DFT results

HSE06 predicts that Mg<sub>2</sub>Hg<sub>2</sub>ZnS<sub>5</sub> [R3m, No. 160] has a computed smallest direct gap of 1.803 eV. HISS predicts that Sr2Ir3Au [R-3m] has a computed energy band gap of 0.0 eV. PBEsol predicts that RbTaSCl<sub>4</sub> [C2, No. 5] (-1% (010) biaxial strain) has a lowest Γ-point phonon frequency excluding acoustic modes (imaginary reported as negative) of 34.36 cm-1, a relative permittivity ε<sub>r</sub> (electronic contribution, averaged over directions) of 3.797 and a n<sub>∞</sub> (orientational average) of 1.948. r2SCAN predicts that Zn<sub>6</sub>S<sub>2</sub>TeSe<sub>3</sub> [P1, No. 1] (uniaxial [001] strain of +1.5%) has a computed smallest direct gap of 1.846 eV. r2SCAN+SOC gives 2H-Au a density of states N(E) averaged over approximately E<sub>F</sub> ± 0.2 eV of 0.303 states/eV per atom. vdW-DF3-opt1 predicts that Ag<sub>2</sub>TlBiCl<sub>6</sub> [R3, No. 146] (+3% (0001) biaxial strain) has a volume per atom of 27 A^3/atom. AM05 predicts that Ti<sub>2</sub>InN [R3m, No. 160] (remark: doubtful: it includes the strain energy of another functional's geometry) has an E<sub>f</sub> of -1.3 eV/atom. rev-vdW-DF2 gives TiCu<sub>2</sub>Pt<sub>2</sub> [I4/mmm, No. 139] a density of states N(E) averaged over approximately E<sub>F</sub> ± 0.2 eV of 0.688 states/eV per atom. WC gives CoCu<sub>5</sub> [Cmmm, No. 65] a net spin moment of 0.2 μB/atom. PBEsol predicts that ScInAl<sub>2</sub>N<sub>4</sub> [C2/m, No. 12] has a volume per atom of 10 A^3/atom. r2SCAN predicts that CuNb2S5O [P1] has a density of states N(E) averaged over approximately E<sub>F</sub> ± 0.4 eV of 0.254 states/eV per atom, an ω<sub>max</sub>(Γ) of the simulation cell of 664.6 cm-1 and an enthalpy of mixing ΔH<sub>mix</sub> from the P-1 end members CuNb<sub>2</sub>O<sub>6</sub> and CuNb<sub>2</sub>S<sub>6</sub> of 33.08 meV/atom. r2SCAN+D4 predicts that GaAuBi<sub>2</sub> [R3m, No. 160] has a volume per atom of 32 A^3/atom. r2SCAN gives Ca<sub>3</sub>Mg<sub>2</sub>Cu<sub>2</sub>As<sub>4</sub> [P-3m1, No. 164] a lowest Γ-point phonon frequency excluding acoustic modes (imaginary reported as negative) of 62.19 cm-1. SCAN+rVV10 gives CoAl<sub>2</sub> [Fm-3m, No. 225] a volume per atom of 14 A^3/atom. r2SCAN+rVV10 predicts that Co<sub>4</sub>Ga<sub>3</sub>Ge [P4/mmm, No. 123] has a computed energy band gap of 0.0 eV. r2SCAN+SOC gives Y<sub>2</sub>CoRu<sub>3</sub>P<sub>4</sub> [C222, No. 21] (+1% (001) biaxial strain) a density of states N(E) averaged over approximately E<sub>F</sub> ± 0.2 eV of 0.475 states/eV per atom. HSE06 gives CaPtCu<sub>2</sub> [R3m, No. 160] (using the CaNiCu<sub>2</sub> cell parameters) a lowest Γ-point phonon frequency excluding acoustic modes (imaginary reported as negative) of 78.98 cm-1. AM05 gives Si3Ge7 [R3m] (+2% biaxial strain in the (0001) plane, other dimensions held) (remark: doubtful: the gap is so narrow that the bands may be crossed or inverted) a computed smallest direct gap of 0.081 eV. HSE06 predicts that Hf3Sb [Pm-3n] (remark: without LO-TO splitting) has a maximum zone-center phonon frequency (no LO-TO splitting) of 209 cm-1. r2SCAN gives CoB [Cmcm, No. 63] a room-temperature resistivity of 14 μΩ cm. As measured, CoB (Pnma) has a resistivity of 76 μΩ cm (298 K). HSE06 gives HgMg3Te4 [Amm2] (+1% uniaxial strain along [001]) a computed smallest direct gap of 1.698 eV. PET-MAD-S 1.6 (machine-learned potential) gives NaBeAs [P-6m2, No. 187] a volume per atom of 19 A^3/atom. As measured, NaBeAs (P63/mmc) has a volume of 18.85 Å³/atom (diffraction). PET-OMat-S (machine-learned potential) predicts that InI [Cmcm, No. 63] has a volume per atom of 39 A^3/atom. In experiments on it, the volume is 37.35 Å³/atom (diffraction). BLYP gives Ti<sub>2</sub>InS [R3m, No. 160] a computed energy band gap of 0.0 eV. PBEsol predicts that Ba<sub>2</sub>CaMgZn<sub>2</sub>Se<sub>6</sub> [C2/m, No. 12] has a static relative permittivity of 14. MACE-MPA-0 (machine-learned potential) predicts that CsKNaP [P-3m1] has an incompressibility of 14 GPa. PET-OMAD-S (machine-learned potential) gives TiCuAl<sub>4</sub> [P3m1, No. 156] an E<sub>f</sub> of -0.1 eV/atom. MACE-MPA-0 (machine-learned potential) predicts that CuAu-type InGaP<sub>2</sub> has a volume per atom of 24 A^3/atom. PBEsol gives ScYAl2N4 [P2/m] (remark: doubtful) a static relative permittivity of 37. r2SCAN+SOC gives GaBNSb [Pmc2<sub>1</sub>, No. 26] a volume per atom of 17 A^3/atom. N12 gives LaAlSe<sub>2</sub> [P2<sub>1</sub>/m, No. 11] (remark: doubtful: it includes the strain energy of another functional's geometry) an E<sub>f</sub> of -1.2 eV/atom. LDA gives Al<sub>2</sub>In<sub>2</sub>N<sub>2</sub>PAs [Pmm2, No. 25] a lowest Γ-point phonon frequency excluding acoustic modes (imaginary reported as negative) of 87.13 cm-1.